DFT results

DFT-r2SCAN predicts that an In<sub>Zr</sub><sup>0</sup> center in ZrIn<sub>6</sub> (space group Fm-3m) (28-atom cell) has an average outward relaxation of the first-neighbor shell around the defect of 0.013 Å and a largest displacement magnitude among host-lattice atoms of 0.013 Å. GAM predicts that an As<sub>S</sub> center (site 3 of 4) in MgZn<sub>4</sub>S<sub>4</sub>Te (space group R3m) (1 in 16) (remark: doubtful) has a total spin moment m<sub>s</sub> of the cell of 0.361 μB and a largest single-site spin moment (m<sub>max</sub>) of 0.035 μB. HISS+SOC gives the (001) face of lanthanum scandate (LaScO<sub>3</sub>) (space group P2<sub>1</sub>/m) (12.8 Å film) (remark: doubtful: it includes the strain energy of another functional's geometry) a γ<sub>surf</sub> of 0.68 J/m². HISS gives the (101) surface of Nb5VW4 (space group P4/mmm) (9.4 Å film) (remark: doubtful: it includes the strain energy of another functional's geometry) a γ<sub>surf</sub> of 3.43 J/m². DFT-r2SCAN predicts that the (010) face of Hf<sub>3</sub>Rh<sub>2</sub>CuGaAl<sub>2</sub> (space group Amm2) (18.5 Å film) has a work function of 4.13 eV. DFT-PBEsol predicts that MnCo<sub>4</sub>Al<sub>5</sub> (space group P4/mmm) has a C<sub>13</sub> of 131.2 GPa, a C<sub>33</sub> of 257.6 GPa, a C<sub>44</sub> of 151.7 GPa, a largest single-site spin moment (m<sub>max</sub>) of 1.950 μB, a Poisson's ratio (Hill) of 0.237 and a polycrystalline longitudinal sound velocity of 7.387 km/s. DFT-r2SCAN gives a Vac<sub>Ru</sub><sup>0</sup> center in HfRu<sub>3</sub>C (space group Pm-3m) (40-atom cell) an average outward relaxation of the first-neighbor shell around the defect of -0.210 Å and a largest displacement magnitude among host-lattice atoms of 0.210 Å. DFT-PBEsol gives a Va<sub>V</sub><sup>0</sup> center in ordered Hf<sub>0.5</sub>Zr<sub>0.5</sub>V<sub>2</sub> (space group F-43m) (24-atom cell, from the pure elements) a defect formation enthalpy ΔH<sub>f</sub> of 2.06 eV. MACE-MPA-0 (machine-learned potential) predicts that Hf4V4SiGe3 (space group Amm2) has a heat of formation of -0.63 eV per atom. DFT-HSE06 gives the (11-20) face of CoPt<sub>2</sub>Cu<sub>2</sub> (space group R3m) (8.0 Å film) (remark: doubtful: it includes the strain energy of another functional's geometry) a γ<sub>surf</sub> of 1.80 J/m². DFT-PBEsol gives a slab model of the (0001) surface of Ti<sub>4</sub>Al<sub>3</sub> (about 11 Å thick, with Si for the outermost Al) a net magnetization of 0.17 Bohr magnetons per atom. LC-ωPBE predicts that AgGaTe2 (space group P-4m2) has a mean atomic volume of 29.2 A^3/atom. In the lab, AgGaTe2 (I-42d) shows a volume of 29.51 Å³/atom (diffraction).